Task: estimate the HSEsol result for Mg₂AlBiO₆ [R3, #146] ((0001) in-plane biaxial strain of +0.8%).
Answer: calculated smallest direct gap 3.223 eV

Q: What does DFT-PBEsol give for LiMgAg2Au3 [C2] (remark: without LO-TO splitting)?
A: The ω_max(Γ) is 300 cm^-1.

Q: What does DFT (r2SCAN) give for Au₉CuAg₂ [Cmmm, #65]?
A: The V/N is 17 Å³/atom.

Q: What does r2SCAN+rVV10 give for PbMgPF [P4/nmm]?
A: The ρ is 6.000 g/cm^3, the mean nearest-neighbour distance is 2.549 Å, the unit-cell parameter a is 4.169 Å, the lattice parameter c is 8.965 Å and the mean bond length between the Pb site and its 4 nearest neighbours is 2.532 Å.

Q: What does r2SCAN+SOC give for Ti₄W₅ [P3̄m1, #164]?
A: The V/N is 16 Å³/atom.

Q: What does DFT (LDA) give for lead(II) carbonate [Pmmn, #59] (remark: doubtful: it includes the strain energy of another functional's geometry)?
A: The formation energy per atom is -1.6 eV atom⁻¹.
As measured, PbCO3 (cerussite, Pnma) has a formation enthalpy of -167.2 kcal/mol, or -1.45 eV/atom.

Task: estimate the DFT-PBEsol result for AgAl2S4 [P-42m] (remark: without LO-TO splitting).
Answer: ω_max(Γ) 453 cm^-1

Q: What does DFT (r2SCAN) give for TaNbO5 [Pm] (+1.6% biaxial strain in the (001) plane)?
A: The largest Ta–ligand distance in the first coordination shell is 2.151 Å and the strain component in the direction normal to (001) is -1.004 %.

Task: estimate the DFT-PBEsol result for Pt3PdFe4 [P4mm] (remark: without LO-TO splitting).
Answer: ω_max(Γ) 284 cm^-1

Q: What does hybrid DFT (HSE06) give for SnMoSe₄ [Cm, #8] (at 4 GPa)?
A: The calculated energy band gap is 0.0 eV.

Q: What does PET-OMat-S (machine-learned potential) give for Rh₄Cu₆NiRu [P1̄, #2]?
A: The isotropic shear modulus μ (Hill approximation) is 74.03 GPa, the aggregate Young's modulus Y (VRH) is 195.6 GPa, the νH is 0.321, the longitudinal sound speed in the polycrystalline material is 5.222 km/s, the speed of sound (shear waves, polycrystal) is 2.682 km/s and the Debye temperature from elastic constants is 382.2 K.

Task: estimate the HSE06+D3(BJ) result for C₄H₁₂F₄O₂Se₂Sn₂ [P1̄, #2] (at 8 GPa).
Answer: calculated energy band gap 4.4 eV

Task: estimate the hybrid DFT (HSE06) result for Li₂KAsI₆ [R3̄, #148] (remark: doubtful).
Answer: average electron effective mass 2.10 m0

Q: What does vdW-DF-C09 give for WSbBi [I4/mmm, #139] (+1.6% axial strain along [001] at fixed cross-section)?
A: The calculated energy band gap is 0.0 eV.

Q: What does DFT (LDA) give for indium orthovanadate [Cmcm, #63]?
A: The calculated energy band gap is 3.1 eV.

Task: estimate the DFT (LDA) result for Pb₂ZrSnO₆ [Pm, #6] ((001) in-plane biaxial strain of +0.75%).
Answer: calculated energy band gap 2.2 eV

Q: What does DFT (LDA) give for C₂₈H₂₆N₄S₄ [P1̄, #2] (at 4.5 GPa)?
A: The V/N is 8 Å³/atom.
In the lab, C28H26N4S4 (P-1) at ambient pressure shows a volume of 10.55 Å³/atom (133 K, diffraction).

Task: estimate the hybrid DFT (HSE06) result for MgAgAs-type TiPtGe ((110) in-plane biaxial strain of -1.2%).
Answer: calculated energy band gap 1.6 eV

Q: What does hybrid DFT (HSE06) give for PtZn₇Ag [Fmm2, #42]?
A: The V/N is 15 Å³/atom.

Q: What does GFN1-xTB (tight binding) give for beryllium telluride [F4̄3m, #216] (+1.6% biaxial strain in (111), no Poisson relaxation)?
A: The strain energy Es is 7.517 meV/atom and the average of the two in-plane principal stresses (tension taken as positive) is 3.401 GPa.

Q: What does MS0 give for Zr₃Co₈In [P3m1, #156] (FM) (remark: doubtful: it includes the strain energy of another functional's geometry)?
A: The formation energy per atom is -0.4 eV atom⁻¹.

Q: What does HSE06+D3 give for PbZnTe₂ [R3m, #160] ((0001) in-plane biaxial strain of -2%)?
A: The unit-cell parameter a is 4.263 Å, the lattice parameter c is 26.18 Å, the ρ is 6.381 g/cm^3, the mean nearest-neighbour distance is 2.747 Å, the shortest bond length from Zn to its first coordination sphere is 2.553 Å and the largest Zn–ligand distance in the first coordination shell is 2.924 Å.

Task: estimate the DFT-PBEsol result for TiGeO₄ [P2₁/c, #14].
Answer: formation energy per atom -2.4 eV atom⁻¹

Task: estimate the DFT-PBEsol result for MoRuCo2 [I4/mmm] (on the lattice of TaRuCo2).
Answer: net spin moment 0.0 μB per atom

Task: estimate the PET-OMAD-S+D3(BJ) (machine-learned potential) result for SrGa₂P₂ [P6₃/mmc, #194].
Answer: isotropic shear modulus μ (Hill approximation) 50.29 GPa, aggregate Young's modulus Y (VRH) 122.0 GPa, C11 139.7 GPa, C12 45.55 GPa, C13 33.37 GPa and C33 136.0 GPa

Q: What does EAM (force field) give for Al₄W₅ [I4/mmm, #139] (remark: doubtful: it relaxed to a cell whose proportions differ from the given one's by over 8%)?
A: The bulk modulus K is 166 GPa.

Q: What does DFT (r2SCAN) give for Cs₆AgAuSe₂ [P6̄m2, #187]?
A: The calculated smallest direct gap is 2.010 eV.

Q: What does PET-OMat-S (machine-learned potential) give for TaCu2In [P4/mmm]?
A: The bulk modulus K is 119 GPa.

Task: estimate the r2SCAN+D4 result for C4H6N4O3S2 [P-1] (-1% biaxial strain in the (100) plane).
Answer: V/N 10 Å³/atom
In the lab, unstrained C4H6N4O3S2 (P-1) shows a volume of 10.81 Å³/atom (100 K, diffraction).

Task: estimate the hybrid DFT (HSE06) result for FePt₅Zn₄ [P4/mmm, #123].
Answer: calculated energy band gap 0.0 eV

Task: estimate the hybrid DFT (HSE06) result for HfTi₂Cu [P4/mmm, #123] (remark: doubtful: it includes the strain energy of another functional's geometry).
Answer: formation energy per atom 0.0 eV atom⁻¹

Task: estimate the DFT (r2SCAN) result for In₄NAs₃ [Pmm2, #25] ((001) in-plane biaxial strain of +1.5%).
Answer: largest In–ligand distance in the first coordination shell 2.615 Å and strain component in the direction normal to (001) -1.838 %